First-principles data

Formula	Symmetry	Method	V/N [Å3/atom]	measured
Sc$_3$Ru$_2$Cu	#123	r2SCAN+rVV10	16.4	-
Ta$_4$In	#87	PET-MAD-S 1.6 (machine-learned potential)	18.6	-
RhPt$_3$	#166	PBEsol	14.7	-
Ni$_2$CuSn$_4$	#166	PBEsol	18.4	-
Sc$_5$SiSeS$_4$	#12	MACE-MPA-0 (machine-learned potential)	20.1	-
LaCu$_2$InGe	#129	PET-OMAD-S (machine-learned potential)	19.0	-
Mn$_3$Ir	#221	MACE-MPA-0 (machine-learned potential)	12.3	-
Sn$_2$SiGe$_3$Se$_{12}$	#1	r2SCAN	28.9	-
Sc$_2$PdCu$_2$	#127	r2SCAN+rVV10	16.3	-
fluorite-type CoSi2	Fm-3m	r2SCAN	12.5	volume = 12.87 Å³/atom (diffraction)
Zn$_8$S$_2$TeSe$_5$	#6	Stillinger-Weber (force field)	22.9	-
Sc4CSe2S	I-4m2	r2SCAN	18.0	-